crystal	space group	theory	theoretical energy band gap [eV]	measured
orthorhombic perovskite SrPbO3	-	HSE06 hybrid DFT	1.41	band gap 1.76 eV (optical)
B8 V3	C2/m	r2SCAN meta-GGA	0.00	-
Ga1 Ge1 Nb1 O6	P4_2nm	HSE06 hybrid DFT	3.35	-
Ga7 H1 Li1 N7	P3m1	HSE06 hybrid DFT	1.26	-
orthorhombic GdScO3	-	HSE06 hybrid DFT	6.19	-
Mg1 N6 Zr4	C2/m	HSE06 hybrid DFT	1.64	-
Cd2 Mg8 S9 Se1	P3m1	r2SCAN meta-GGA	2.01	-
Au3 Cu3 Nb2 Te8	R3m	HSE06 hybrid DFT	1.51	-
Ag1 F4 Li1	C2/c	HSE06 hybrid DFT	3.40	-
Pb1 Sr2	Fm-3m	G0W0 with spin-orbit coupling	0.71	-
Bi1 O3 Y1	R3c	HSEsol	4.30	Bi1 O3 Y1 (defective fluorite-type cubic, Fm-3m): smallest direct gap 3.6 eV (film, spectroscopic ellipsometry and optical transmission)
TlBa2Sr2V3O12	I41/acd	r2SCAN meta-GGA	3.34	-